DFT results

According to HSE06 with spin-orbit coupling, Ag2HgGeTeSe3 in No. 8 has an Eg,dir − Eg (HSE06+SOC) of 0.00 eV and a spin–orbit lowering of the HSE06 gap Eg of 0.07 eV.
According to r2SCAN meta-GGA, Cr4GeSe8 in No. 216 has a shear modulus of elasticity of 27 GPa and a Young's modulus of 70 GPa.
At the r2SCAN meta-GGA level, a (211)-oriented intermetallic VPt8 surface in No. 139 shows a surface energy of 2.1 J m-2.
At the r2SCAN+rVV10 level, CuC3N3H5SBr in P21/c shows a shear modulus of elasticity of 6 GPa and a Young's modulus of 17 GPa.
According to r2SCAN meta-GGA, the (11-1) facet of barium molybdenum oxide (Ba3MoO6) in No. 14 has a surface energy of 0.6 J m-2.
At the phonons alone in PBEsol, at 300 K level, intermetallic Tm3Os in No. 62 shows an electron mean free path at 300 K of 3.4 nm.
According to HSE06 hybrid DFT, ferroelectric perovskite cadmium metatitanate in No. 33 (temperature: 300) has a BTE-predicted c-direction phonon thermal conductivity κph at 300 K in HSE06 of 2.68 W/(m·K).
At the r2SCAN+U+rVV10 level, indium vanadium oxide (In2V2O7) in No. 62 shows a largest atomic magnetic moment of 0.81 Bohr magnetons, a magnetisation μ0M of 0.20 T and an energy of the lowest non-ferromagnetic order relative to the ferromagnetic state of 3 meV per magnetic atom.
At the r2SCAN, at 300 K with vibrations level, HfNF in No. 14 shows an equilibrium volume at 300 K (r2SCAN + phonons) of 12.52 Å3/atom.
At the r2SCAN meta-GGA level, Cu2SiO3 in No. 36 shows a r2SCAN-BTE phonon thermal conductivity at 300 K, maximised over all directions of 4.74 W/(m·K).
At the r2SCAN meta-GGA level, sodium bismuth oxide (Na4Bi2O5) in No. 2 shows a K0 of 43 GPa.
According to GGA-PBEsol, zinc-blende indium monobismuthide has a mean atomic volume of 38 Å3/atom. Measurements on InBi (P4/nmm) find a volume of 29.88 Å³/atom (diffraction).
At the r2SCAN meta-GGA level, Ho4CdS7 in Cm (remark: 4f moments left out) shows a net magnetic moment μ of 0.0 μ_B/atom.
At the r2SCAN meta-GGA level, intermetallic Ba2In2Bi3 in No. 12 shows a K0 of 29 GPa.
According to Boltzmann equation in r2SCAN+rVV10, yttrium copper telluride (Y7Cu3Te12) in No. 1 has a proportion of κL due to wave-like phonon tunnelling at 300 K (Boltzmann equation, r2SCAN) of 13.30 %, a κph anisotropy ratio (max/min, 300 K, r2SCAN-BTE) of 1.91, a lowest principal lattice thermal conductivity at 300 K from the phonon Boltzmann equation with r2SCAN force constants of 1.00 W/(m·K), an average phonon broadening relative to mode frequency at 300 K from the BTE with the r2SCAN functional of 1.99 % and a κl,avg (300 K, phonon BTE, r2SCAN) of 1.57 W/(m·K).
At the r2SCAN+U level, magnesium nickel oxide (Mg3NiO4) in No. 221 (remark: without scattering by spins) shows a r2SCAN+U BTE mean phonon thermal conductivity at 300 K neglecting phonon-isotope scattering of 40.23 W/(m·K).
According to r2SCAN meta-GGA, anti-Th3P4-type Nd4Sb3 has a phonon-limited resistivity at 300 K along the most conductive direction (r2SCAN) of 140.61 μΩ-cm.
According to phonons at Γ and the response to a field (r2SCAN+rVV10), K3P in P63/mmc has a total (electronic + ionic) dielectric constant passed to AMSET of 11.8 and an effective polar optical phonon energy of 21 meV.
According to r2SCAN meta-GGA, a (10-17)-oriented intermetallic Mg3Rh4Cd surface in No. 166 has a WF of 3.8 eV.
At the r2SCAN+U level, titanium vanadium oxide (Ti2VO5) in No. 63 shows a largest atomic magnetic moment of 1.78 Bohr magnetons.
According to r2SCAN meta-GGA, the (11-20) facet of zirconium nitride (Zr3N2) in No. 167 has a WF of 3.3 eV.
At the GGA-PBEsol level, copper gallium aluminum telluride (Cu2GaAlTe4) in No. 82 (temperature: 300) shows a largest principal value of the PBEsol BTE lattice thermal conductivity tensor at 300 K of 12.21 W/(m·K), an average κL at 300 K without isotope scattering (PBEsol, phonon BTE) of 12.41 W/(m·K), a four-phonon scattering fraction for heat-carrying phonons at 300 K (BTE, PBEsol) of 17.0 %, a MFP above which phonons contribute half of κL at 300 K from the Boltzmann transport equation with PBEsol of 310.9 nm, an a-axis lattice thermal conductivity at 300 K (BTE, PBEsol) of 12.21 W/(m·K) and a κL along b at 300 K (BTE, PBEsol) of 12.21 W/(m·K).
At the G0W0 with spin-orbit coupling level, Ba5Sb2O2 in No. 123 shows a calculated bandgap energy of 1.1 eV.
At the r2SCAN meta-GGA level, the (20-1) surface of Hf3ZrO in Cm shows a surface energy of 2.1 J m-2.